Simulation summary

When CaPd4O8 [R-3m] is calculated with BEEF-vdW (remark: doubtful: the average over energy may be far from the value at the Fermi level itself, and can even change the other way), the density of states within about 0.4 eV of the Fermi level is 0.784 states/eV per atom.

We ran LDA on cubic Sc2Pt6B [Fm-3m, cubic] and found that its formation energy is -0.98 eV/atom.

We ran PET-OMat-S (machine-learned potential) on tetragonal CoNiAl2 [I4/mmm, tetragonal] and found that its bulk modulus is 162 GPa.

We ran PBEsol on tetragonal Ti2Fe2Ir2SnAl [P-4m2, tetragonal] (uniaxial [110] strain of -3%) and found that its density of states within about 0.2 eV of the Fermi level is 0.340 states/eV per atom, its spin polarisation near the Fermi level is 37.94 %, its largest spin moment on one atom is 0.556 μB and its uniaxial stress, positive in tension is -7.625 GPa.

When tetragonal Sc4FeAl3 [P4/mmm, tetragonal] is calculated with PET-OMat-S (machine-learned potential), the formation energy is -0.39 eV/atom.

When tetragonal Lu4FeCd3 [P4/mmm, tetragonal] is calculated with PET-OMat-S (machine-learned potential) (remark: doubtful: it relaxed to a cell whose proportions differ from the given one's by over 8%), the formation energy is -0.21 eV/atom.

When orthorhombic CdSnZn2O4 [Pmm2, orthorhombic] is calculated with MACE-MPA-0 (machine-learned potential) (remark: doubtful: it relaxed to a cell whose proportions differ from the given one's by over 8%), the formation energy is -1.17 eV/atom.

We ran rev-vdW-DF2 on AgSe2O5 [C2/c] (-1.5% biaxial strain in the (001) plane) and found that its energy relative to the unstrained cell is 1.635 meV/atom and its mean in-plane stress, positive in tension is -0.956 GPa.

When trigonal ordered InP0.5As0.5 [P-3m1, trigonal] (P-3m1 ordering, 25% unlike pairs) is calculated with PET-MAD-S 1.6 (machine-learned potential), the volume is 22.2 Å³/atom.

When tetragonal Ni6AlSe2 [I4mm, tetragonal] (at the lattice parameters of Ni6AlTe2) is calculated with r2SCAN (remark: doubtful: two programs disagree under PBEsol), the mean distance from the Se site to its first shell of neighbours is 2.476 Å.

We ran MACE-MPA-0 (machine-learned potential) on RhPt8 [I4/mmm] (remark: without LO-TO splitting) and found that its highest zone-center phonon is 170 cm-1.

When triclinic C50H56F4N4S2 [P-1, triclinic] is calculated with rMS-RPBEl (remark: doubtful), the hole mass (harmonic mean over directions) is 3.899 m_e.

We ran HSE06 on tetragonal BeAg2PbSe4 [I-4, tetragonal] and found that its theoretical smallest direct gap is 0.630 eV.

We ran HSE06 on rhombohedral LiRuS3 [R-3, rhombohedral] and found that its theoretical band gap is 0.00 eV.

We ran PBEsol on Cd3Zn5S6Se2 [P3m1] and found that its hole mass (harmonic mean over directions) is 0.382 m_e.

When triclinic C2H7N3O2 [P-1, triclinic] is calculated with HSE06+D3, the theoretical band gap is 5.18 eV.

We ran PBEsol on monoclinic Ti3Cu2Al4 [C2/m, monoclinic] and found that its volume is 14.8 Å³/atom.

When hexagonal LaYO3 [P-6m2, hexagonal] (biaxially strained by -1.6% in the (0001) plane) is calculated with r2SCAN, the hole mass (harmonic mean over directions) is 1.601 m_e, the energy relative to the unstrained cell is 7.563 meV/atom and the mean in-plane stress, positive in tension is -3.523 GPa.

We ran PBEsol+D3 on γ-Ge3N4 [Fd-3m] (remark: doubtful) and found that its hole mass (harmonic mean over directions) is 0.899 m_e.

When tetragonal CaAgGa3 [I4mm, tetragonal] is calculated with PET-OMat-S (machine-learned potential), the elastic constant C44 is 23.70 GPa, the Poisson's ratio (Hill average) is 0.344, the longitudinal speed of sound in a polycrystal is 3.676 km/s, the transverse speed of sound in a polycrystal is 1.790 km/s and the elastic Debye temperature is 218.0 K.

Experiment gives TiO2 (rutile, P42/mnm) a highest zone-centre phonon of 826 cm⁻¹ (Raman). When hexagonal TiO2 [P63/mmc, hexagonal] is calculated with PBEsol (remark: without LO-TO splitting), the highest zone-center phonon is 1003 cm-1.

We ran optB88-vdW+U on cubic Ba2UMnO6 [Fm-3m, cubic] (remark: doubtful: the cell isn't fully relaxed) and found that its magnetic moment is 0.29 μB/atom.

We ran r2SCAN+rVV10 on CSe2 [Pbcn] (remark: doubtful) and found that its electron effective mass is 1.06 m_e.

When ZrPtAl [P-62m] is calculated with OFR2 (remark: doubtful: it relaxed to a cell whose proportions differ from the given one's by over 8%), the density of states within about 0.2 eV of the Fermi level is 0.601 states/eV per atom.

When K2NiF4-type Ca2GeO4 (uniaxial [110] strain of +1.5%, laterally clamped) is calculated with HSE06, the mean distance to the nearest neighbour is 1.994 Å, the shortest distance from Ca to its first shell of neighbours is 2.275 Å and the longest distance from Ca to its first shell of neighbours is 2.686 Å.

When CuAg3Zn2Si2S8 [P1] (+2% uniaxial strain along [010]) is calculated with PBEsol, the hole mass (harmonic mean over directions) is 0.751 m_e, the energy relative to the unstrained cell is 1.603 meV/atom and the uniaxial stress, positive in tension is 1.371 GPa.

When hexagonal Na3Ba3As2Bi [P-62m, hexagonal] (pressure: 4.5 GPa) is calculated with SCAN, the hole mass (harmonic mean over directions) is 0.267 m_e.

We ran r2SCAN+D3(BJ) on SiS2 [P42/nmc] (on the lattice of GeS2) and found that its theoretical smallest direct gap is 2.217 eV.

We ran r2SCAN on NaAs3O4I2 [Amm2] (at 2 GPa) and found that its electron effective mass is 0.31 m_e.

When tetragonal Pt4Rh [I4/m, tetragonal] is calculated with LAK (remark: doubtful: it includes the strain energy of another functional's geometry), the formation energy is 0.00 eV/atom.

We ran r2SCAN+rVV10 on tetragonal LaCoSb [I41md, tetragonal] and found that its density of states within about 0.2 eV of the Fermi level is 1.065 states/eV per atom.

When trigonal ordered Mg0.5Cd0.25Zn0.25S [P3m1, trigonal] (biaxially strained by +1.2% in the (0001) plane) is calculated with LAK, the electron effective mass is 0.27 m_e.